DFT results

According to PBE+D3, CCuNO (space group R3m, no. 160) has a V/N of 13 Å^3/atom.

According to PBE+D3(BJ), NbS8W3 (space group Pmm2, no. 25) has a lattice parameter along the a axis of 3.191 Å, a unit-cell parameter b of 11.98 Å, a unit cell dimension c of 5.533 Å, a ρ of 7.074 g/cm^3, a mean nearest-neighbour (NN) spacing of 2.413 Å and a min. S–1NN distance of 2.404 Å.

At the PBE level, Pb4SSeTe2 (space group Pmm2, no. 25) ((001) plane strained biaxially by +1.6%) shows a V/N of 33 Å^3/atom.

According to r²SCAN, O3W (space group P4/nmm, no. 129) (under biaxial strain of -1.5% in the (100) plane, other dimensions fixed) (remark: doubtful) has an electron effective mass of 0.27 mₑ. In experiments on unstrained O3W (P21/c), the electron mass is 0.9 m_e (298 K, approximate value).

At the PBEsol level, CuZnCr4O8 (space group I-4m2) shows a lattice parameter along the a axis of 5.903 Å, a unit cell dimension c of 8.026 Å, a ρ of 5.521 g/cm^3, a mean nearest-neighbour (NN) spacing of 1.952 Å, a min. Zn–1NN distance of 1.954 Å and a maximum first-shell bond length around zinc of 1.954 Å.

According to PBE, Ga3InP4 (space group R3m, no. 160) has a V/N of 22 Å^3/atom.

At the PBE level, ferroelectric orthorhombic O2Zr ((001) plane strained biaxially by -1%) (remark: doubtful) shows an electron effective mass of 1.28 mₑ.

At the PBEsol level, C2SiZr (space group P63mc, no. 186) ((0001) plane strained biaxially by +3%) (remark: without LO-TO splitting) shows a highest Γ-point phonon frequency of 786 cm^-1.

According to PBEsol, Ga2AlAs3 (space group P3m1) (+1.2% biaxial strain in the (0001) plane) has a computed energy gap of 0.5 eV.

According to LDA, Au4BiIn (space group R3, no. 146) ([0001] axis strained by +3%, remaining dimensions unchanged) (remark: without LO-TO splitting) has a highest Γ-point phonon frequency of 205 cm^-1.

According to BLYP, O6RuSnSr2 (space group I4/m, no. 87) (under biaxial strain of +1% in the (100) plane, other dimensions fixed) (remark: not the ground state) has a magnetic moment of 0.2 Bohr magnetons per atom.

According to SevenNet-0 (machine-learned potential), Pb3HfZr2O9 (space group Cmmm) has a V/N of 15 Å^3/atom.

At the LDA level, β-ClCs shows a V/N of 38 Å^3/atom. Experimentally, it has a volume of 43.24 Å³/atom (diffraction).

At the PBE level, LiNaO (space group I4/mmm) shows a ΔE_f of -1.3 eV/atom.

According to EAM (force field), AgCoCu2 (space group R3m, no. 160) has an arithmetic mean of the Voigt and Reuss shear moduli of 32.75 GPa, an E_VRH of 90.53 GPa, a second-order elastic constant C11 of 182.7 GPa, a second-order elastic constant C12 of 101.3 GPa, a second-order elastic constant C13 of 92.07 GPa and a second-order elastic constant C33 of 218.4 GPa.

At the LDA level, Ti2Ru4PtAl3 (space group R3m) (-1.5% uniaxial strain along [0001]) shows a density of states within about 0.2 eV of the Fermi energy of 0.331 states/eV per atom, an E(ε) − E(0) of 3.038 meV/atom and a uniaxial stress (tension positive) of -5.005 GPa.